DFT results

With DFT-r2SCAN, we obtain for Hf2N [I41/amd] a V/N of 15.5 Å³ per atom. Measurements on HoIrSi (Pnma) find a volume of 17.55 Å³/atom (diffraction). Calculations on HoIrSi [Pnma] with DFT-r2SCAN yield a V/N of 17.6 Å³ per atom. Calculations on Cs2CaH2F2 [I4/mmm] with DFT-r2SCAN yield a V/N of 22.6 Å³ per atom. Calculations on Pd(O2)Cl2 [P-1] with r2SCAN+rVV10 yield a V/N of 20.4 Å³ per atom. With DFT-r2SCAN, we obtain for LiAg2NpS4 [P2/m] a V/N of 19.7 Å³ per atom. With DFT-r2SCAN, we obtain for Ni12B5As [Immm] a V/N of 9.2 Å³ per atom. When Rb2PbO3 (Pnma) is measured, the volume is 20.16 Å³/atom (diffraction). Calculations on Rb2PbO3 [Pnma] with DFT-r2SCAN yield a V/N of 20.4 Å³ per atom. Calculations on Li3Sr2NbN4 [Pnnm] with DFT-r2SCAN yield a V/N of 13.6 Å³ per atom. Calculations on MgPdAgIn [F-43m] with DFT-r2SCAN yield a V/N of 17.6 Å³ per atom. Calculations on Sr4Co3C5 [P-1] with DFT-r2SCAN yield a V/N of 18.0 Å³ per atom. With r2SCAN+U, we obtain for BaFeH2P3O11 [P1] a V/N of 11.8 Å³ per atom. Calculations on Hf4NbN5 [I4/m] with DFT-r2SCAN yield a V/N of 11.4 Å³ per atom. With DFT-r2SCAN, we obtain for BaSr2In4 [Immm] a V/N of 35.0 Å³ per atom. With DFT-r2SCAN, we obtain for ScMg2Hf [P4mm] a V/N of 22.7 Å³ per atom. Calculations on Ba3PtGa3 [C2/m] with DFT-r2SCAN yield a V/N of 31.0 Å³ per atom. Calculations on AgCuAs2Se4 [Fmm2] with r2SCAN+rVV10 yield a V/N of 20.6 Å³ per atom. With r2SCAN+rVV10, we obtain for RbLuHgS3 [Cmcm] a V/N of 25.9 Å³ per atom. Calculations on Y8Sn5Bi [I-4] with DFT-r2SCAN yield a V/N of 28.8 Å³ per atom. Calculations on Ca4SbAs2 [I-42d] with r2SCAN+rVV10 yield a V/N of 26.7 Å³ per atom. Calculations on YTiBO5 [C2/c] with DFT-r2SCAN yield a V/N of 10.2 Å³ per atom. With r2SCAN+rVV10, we obtain for CdPoAt [C2/m] a V/N of 39.9 Å³ per atom. With DFT-r2SCAN, we obtain for Ba2Pd6AuP [C2/m] a V/N of 21.7 Å³ per atom. With DFT-r2SCAN, we obtain for ThMgAsN [R-3m] a V/N of 20.3 Å³ per atom. Calculations on Cs2Sr2NpS6 [C2/m] with r2SCAN+rVV10 yield a V/N of 33.1 Å³ per atom.